{"compound": "Ca3SnTe4", "space_group": "P4/mmm", "method": "DFT-r2SCAN", "formation energy from the elements [eV atom⁻¹]": -1.50}
{"compound": "orthorhombic Cu3GaTe4", "space_group": "Pmn21", "method": "r²SCAN+rVV10", "formation energy from the elements [eV atom⁻¹]": -0.18}
{"compound": "orthorhombic Ti4Zn3Al", "space_group": "Pmmm", "method": "DFT-r2SCAN", "formation energy from the elements [eV atom⁻¹]": -0.31}
{"compound": "tetragonal NbAs (niobium monoarsenide)", "space_group": "I41md", "method": "r²SCAN+rVV10", "formation energy from the elements [eV atom⁻¹]": -0.82}
{"compound": "tetragonal CaIr2Si2", "space_group": "I4/mmm", "method": "DFT-r2SCAN", "formation energy from the elements [eV atom⁻¹]": -1.02}
{"compound": "orthorhombic HgB4O7 (mercury tetraborate)", "space_group": "Pmn21", "method": "DFT-HSE06", "formation energy from the elements [eV atom⁻¹]": -2.10}
{"compound": "gamma-TiCu", "method": "DFT-PBEsol", "formation energy from the elements [eV atom⁻¹]": -0.14, "measured": "formation enthalpy = -22.2 kJ/mol (powder, calorimetry)"}
{"compound": "Ag2CdSiSeS3", "space_group": "Cm", "method": "DFT-r2SCAN", "formation energy from the elements [eV atom⁻¹]": -0.53}
{"compound": "hexagonal RuZn5", "space_group": "P-62m", "method": "DFT-r2SCAN", "formation energy from the elements [eV atom⁻¹]": -0.04}
{"compound": "triclinic Sr6YMn(BO3)6", "space_group": "P-1", "method": "r²SCAN+U", "formation energy from the elements [eV atom⁻¹]": -3.12}
{"compound": "tetragonal MgBeGe2As4", "space_group": "I-4", "method": "r²SCAN+rVV10", "formation energy from the elements [eV atom⁻¹]": -0.25}
{"compound": "SrPdAl4", "space_group": "Pmma", "method": "DFT-r2SCAN", "formation energy from the elements [eV atom⁻¹]": -0.48}
{"compound": "hexagonal YbHg2", "space_group": "P6/mmm", "method": "OFR2", "formation energy from the elements [eV atom⁻¹]": -0.50}
{"compound": "orthorhombic YMgIr", "space_group": "Pnma", "method": "DFT-r2SCAN", "formation energy from the elements [eV atom⁻¹]": -0.71}
{"compound": "zinc blende beryllium sulphide", "method": "DFT-r2SCAN", "formation energy from the elements [eV atom⁻¹]": -1.23, "measured": "formation enthalpy = -56.1 kcal/mol (sphalerite, powder)"}
{"compound": "tetragonal NaPtGe2As", "space_group": "I4mm", "method": "DFT-r2SCAN", "formation energy from the elements [eV atom⁻¹]": -0.34}